Simulation summary

hexagonal HgW₆O₁₈ (P6, hexagonal) / HSE / calculated E_g^dir: 1.32 eV / mass per unit volume: 7.68 g/cc / signed distance to the hull of all other phases (positive above): 30 meV per atom
orthorhombic ordered Sn₀.₅Ge₀.₅Te (Pmc2₁, orthorhombic) / r2SCAN+rVV10 / calculated E_g^dir: 0.61 eV
tetragonal TiSn₂O₄ (P4₂/mbc, tetragonal) / HSE / calculated E_g^dir: 2.03 eV; vs expt.: band gap = 1.5 eV (powder, surface photovoltage spectroscopy)
tetragonal AlVO₄ (I4₁md, tetragonal) / HSE / calculated E_g^dir: 2.12 eV
tetragonal ordered Na₀.₅Li₀.₅Ca₂SbO (I4/mmm, tetragonal) / HSE / calculated E_g^dir: 1.13 eV
orthorhombic MgBe₄Se₅ (Cmc2₁, orthorhombic) / HSE / calculated E_g^dir: 4.45 eV / calculated energy gap including spin-orbit interaction: 4.08 eV
rhombohedral ordered PbHf₀.₅Ti₀.₅O₃ (R3m, rhombohedral) / HSE / calculated E_g^dir: 3.94 eV / calculated energy gap including spin-orbit interaction: 3.68 eV / mass per unit volume: 9.19 g/cc
Ag3Ge5P6 (I-43m) / HSE / calculated E_g^dir: 0.97 eV; vs expt.: band gap = 0.76 eV (single crystal, p-type)
double perovskite La₂MgGeO₆ / HSE / calculated E_g^dir: 6.24 eV / calculated energy gap including spin-orbit interaction: 6.10 eV / mass per unit volume: 6.69 g/cc / signed distance to the hull of all other phases (positive above): 3 meV per atom
monoclinic ordered HgAs₁.₅P₀.₅ (P2₁, monoclinic) / HSE / calculated E_g^dir: 1.13 eV
monoclinic La₂O₂(O₂) (C2/m, monoclinic) / r²SCAN / calculated E_g^dir: 4.21 eV
orthorhombic K₅(O₂)Br₃ (Pcca, orthorhombic) / HSE / calculated E_g^dir: 3.23 eV
tetragonal ZnAuPS₄ (I-4, tetragonal) / r2SCAN+rVV10 / calculated E_g^dir: 2.41 eV
monoclinic CuAuSiTe₃ (Cc, monoclinic) / HSE / calculated E_g^dir: 0.52 eV
α-GeTe (R3m) / HSEsol / calculated E_g^dir: 0.89 eV / mass per unit volume: 6.27 g/cc; vs expt.: density = 6.14 g/cm³
rhombohedral MgAl₁₄O₁₈(NO₃)₂(OH)₆ (R-3, rhombohedral) / HSE / calculated E_g^dir: 2.85 eV